Calculated properties

Task: estimate the PBEsol result for CdZnGa4O8 (space group F-43m) (-2.4% uniaxial strain along [110]).
Answer: V/N 10.9 Å3/atom

Task: estimate the r2SCAN result for PbSe2O5 (lead diselenite) (space group P21/c) ([010] axis strained uniaxially by -1%).
Answer: V/N 15.9 Å3/atom
Experiment gives unstrained PbSe2O5 (P21/c) a volume of 15.58 Å³/atom (295 K, diffraction).

Q: What does PBE give for SnSi3C2Ge2 (space group P3m1)?
A: The V/N is 16.1 Å3/atom.

Q: What does PBEsol give for Sn4S2SeTe (space group Cmmm)?
A: The V/N is 26.1 Å3/atom.

Task: estimate the PBE result for RbLiTe2 (space group P63/mmc) (P = 1.5 GPa).
Answer: V/N 35.5 Å3/atom

Task: estimate the PBE+D3(BJ) result for Y2Te2S (space group R-3m).
Answer: V/N 28.9 Å3/atom

Task: estimate the PET-MAD-S 1.6+D3(BJ) (machine-learned potential) result for In5GaSb6 (space group P-4m2).
Answer: V/N 33.4 Å3/atom

Task: estimate the PBEsol result for InPb4Te5 (space group I4/mmm) ([100] axis strained uniaxially by -1%).
Answer: V/N 32.6 Å3/atom

Task: estimate the PET-OMat-S (machine-learned potential) result for MnFePtCo (space group Pmmm) ((100) in-plane biaxial strain of +1%).
Answer: V/N 11.7 Å3/atom

Q: What does PBEsol give for K3RbNa4Se4 (space group P-43m)?
A: The V/N is 32.3 Å3/atom.

Task: estimate the PET-OMAD-S (machine-learned potential) result for SrTiO3 (strontium titanium oxide) (space group R3m).
Answer: V/N 11.8 Å3/atom
Experiment gives SrTiO3 (Pm-3m) a volume of 11.85 Å³/atom (diffraction).

Task: estimate the PET-OMat-S (machine-learned potential) result for Ag3AuCu2Sn2 (space group Amm2) ((001) in-plane biaxial strain of -2.25%).
Answer: V/N 17.8 Å3/atom